Computed values

[r2SCAN meta-GGA] Ho1 N5 Y4 [I4/mmm]: atomic volume = 14.6 Å3/atom
[r²SCAN+rVV10] K2LiNp2S6 [C2/m]: atomic volume = 27.0 Å3/atom
[r²SCAN+rVV10] Bi2 P1 Y3 [P3̄m1]: atomic volume = 28.0 Å3/atom
[r²SCAN+rVV10] K3 Pa1 Te8 [I4̄2m]: atomic volume = 39.4 Å3/atom
[r2SCAN meta-GGA] RhPt2Ga8 [C2/m]: atomic volume = 16.4 Å3/atom
[r2SCAN meta-GGA] RbK3(TeO3)2 [P321]: atomic volume = 21.2 Å3/atom
[r2SCAN meta-GGA] Sc5CAs2 [Pbam]: atomic volume = 18.1 Å3/atom
[r2SCAN meta-GGA] Li2 O7 P2 Sn1 [P1̄]: atomic volume = 12.6 Å3/atom
[r2SCAN meta-GGA] TaFePd14 [P4/mmm]: atomic volume = 14.9 Å3/atom
[r2SCAN meta-GGA] Co6 Ta1 W1 [P6̄m2]: atomic volume = 11.7 Å3/atom
[r2SCAN meta-GGA] fcc La [Fm3̄m]: atomic volume = 36.9 Å3/atom [measured: volume 37.03 Å³/atom (diffraction)]
[r²SCAN+U+rVV10] Co1 I4 Rb1 Tl1 [P2₁/m]: atomic volume = 40.2 Å3/atom
[r²SCAN+rVV10] Cl8 Rb2 Sn3 [C2/m]: atomic volume = 32.6 Å3/atom
[r²SCAN+U+rVV10] Co1 I4 K2 [P2₁/m]: atomic volume = 39.8 Å3/atom
[r2SCAN meta-GGA] Ag1 La1 Pd1 Sn2 [P4/nmm]: atomic volume = 23.6 Å3/atom
[r2SCAN meta-GGA] Cs2Bi(CO3)2 [C2/m]: atomic volume = 19.4 Å3/atom
[r2SCAN meta-GGA] ordered Ba₀.₁₂₅Sr₀.₈₇₅NbO₃ [Pm3̄m]: atomic volume = 13.2 Å3/atom
[r2SCAN meta-GGA] YNi4Sb2 [P42/mnm]: atomic volume = 16.1 Å3/atom
[r2SCAN meta-GGA] F6 Ir1 Ra1 [R3̄]: atomic volume = 15.1 Å3/atom
[r2SCAN meta-GGA] Ca1 Zn11 [I4₁/amd]: atomic volume = 15.5 Å3/atom
[r²SCAN+rVV10] Ba6 Cl2 P1 S3 [C2/m]: atomic volume = 32.8 Å3/atom
[r²SCAN+rVV10] C₂₆H₁₆N₂S₂ [P1̄]: atomic volume = 9.8 Å3/atom [measured: volume 10.41 Å³/atom (293 K, diffraction)]
[r2SCAN meta-GGA] Rh2SnBi [Pmc21]: atomic volume = 19.6 Å3/atom
[r2SCAN meta-GGA] Ir6 Sc5 Sn1 [Immm]: atomic volume = 16.6 Å3/atom